First-principles data

## Ti3Pt (Pm-3n), +2% biaxial strain in the (111) plane, other dimensions held
r2SCAN meta-GGA results
mean distance to the nearest neighbour: 2.614 Å
shortest distance from Pt to its first shell of neighbours: 2.821 Å
longest distance from Pt to its first shell of neighbours: 2.869 Å

## La<sub>2</sub>IrTe (R-3m, #166)
DFT (PBEsol) results
remark: without LO-TO splitting
highest zone-center phonon: 150 cm⁻¹

## Sr<sub>3</sub>CaSO<sub>3</sub> (Amm2, #38)
r2SCAN meta-GGA results
formation energy: -2.75 eV per atom

## K<sub>3</sub>WS<sub>4</sub> (I-43m, #217)
r2SCAN meta-GGA results
formation energy: -1.14 eV per atom

## LiSrCuF<sub>6</sub> (P312, #149), +2.25% uniaxial strain along [1-100]
HSE06 hybrid DFT results
lattice constant a: 5.226 Å
lattice constant c: 5.168 Å
density: 3.755 g/cm³
mean distance to the nearest neighbour: 1.961 Å
shortest distance from F to its first shell of neighbours: 1.882 Å
longest distance from F to its first shell of neighbours: 2.059 Å

## Rb<sub>3</sub>NaLiI<sub>5</sub> (Imm2, #44)
HSE06 hybrid DFT results
density: 3.729 g/cm³
mean distance to the nearest neighbour: 3.306 Å
lattice constant a: 4.605 Å
lattice constant b: 6.313 Å
lattice constant c: 28.21 Å
mean distance from Li to its 5 nearest neighbours: 2.990 Å

## Mo<sub>2</sub>N (P-31m, #162)
r2SCAN meta-GGA results
volume: 12.2 Å³ per atom
experiment: Mo2N (I41/amd): volume = 11.76 Å³/atom (diffraction)

## SbAlB2P4 (Pm), on the lattice of GaAlB2P4
DFT (PBEsol) results
lowest optical phonon at the zone centre (negative if imaginary): 53.84 cm⁻¹

## SrLaAgGe (F-43m, #216)
HSE06 hybrid DFT results
longitudinal speed of sound in a polycrystal: 3.713 km/s
transverse speed of sound in a polycrystal: 2.092 km/s
elastic Debye temperature: 228.5 K

## Ag<sub>3</sub>Sb (Pmmn, #59), +0.75% biaxial strain in the (010) plane
r2SCAN meta-GGA results
volume: 19.6 Å³ per atom
experiment: unstrained Ag3Sb (Pmmn): volume = 19.03 Å³/atom (diffraction)

## LiScAuGa (F-43m, #216)
DFT (PBEsol) results
volume: 15.9 Å³ per atom

## ordered Cd<sub>0.5</sub>Hg<sub>0.5</sub>S (Cm, #8), on the lattice of MgHgS2
HSE06 hybrid DFT results
computed band gap: 1.30 eV

## PbSi<sub>4</sub>C (Imm2, #44), -2.4% uniaxial strain along [010]
HSE06 hybrid DFT results
density of states within about 0.2 eV of the Fermi level: 0.221 states/eV per atom
energy relative to the unstrained cell: 4.457 meV/atom
uniaxial stress, positive in tension: -3.377 GPa

## AgPbCl<sub>3</sub> (Pm, #6)
SevenNet-0 (machine-learned potential) results
formation energy: -0.94 eV per atom

## ScInAl<sub>2</sub>N<sub>4</sub> (C2/m, #12), +1.6% biaxial strain in the (100) plane, other dimensions held
evGW@r2SCAN results
computed smallest direct gap: 3.937 eV

## rock-salt HfN, -1.2% uniaxial strain along [111]
LDA (VWN) results
density of states within about 0.2 eV of the Fermi level: 0.301 states/eV per atom
mean Fermi velocity: 10.90 10⁵ m/s

## ZrSi5N8 (R-3m)
DFT (PBEsol) results
formation energy: -0.98 eV per atom

## Si<sub>3</sub>C (Imm2, #44), -1.5% biaxial strain in the (001) plane
HSE06 hybrid DFT results
volume: 14.5 Å³ per atom

## In2GaN3 (P-3m1), +1% biaxial strain in the (0001) plane
HSE06@PBE results
computed smallest direct gap: 1.465 eV

## MgZn<sub>4</sub>Se<sub>2</sub>Te<sub>3</sub> (R3m, #160)
DFT (PBEsol) results
remark: without LO-TO splitting
highest zone-center phonon: 301 cm⁻¹

## C40 TaSi2 (P6422)
DFT (PBEsol) results
resistivity from phonons at 300 K (in the basal plane): 40.16 μΩ cm
resistivity from phonons at 300 K (along c): 22.41 μΩ cm
electron-phonon coupling constant λ: 0.380
electrons' mean free path at 300 K: 7.649 nm
experiment: resistivity = 40.1 μΩ cm (CrSi2 type, single crystal, in the basal plane, 298 K), resistivity = 20.2 μΩ cm (CrSi2 type, single crystal, along c, 298 K)

## Hf<sub>4</sub>NiAl (I422, #97)
DFT (PBEsol) results
remark: without LO-TO splitting
highest zone-center phonon: 352 cm⁻¹

## Pb5SnS5Se (P3m1), +3.6% biaxial strain in the (0001) plane
r2SCAN meta-GGA results
volume: 27.6 Å³ per atom

## La<sub>4</sub>NiAl<sub>3</sub> (Pmm2, #25)
HSE06 hybrid DFT results
remark: without LO-TO splitting
highest zone-center phonon: 325 cm⁻¹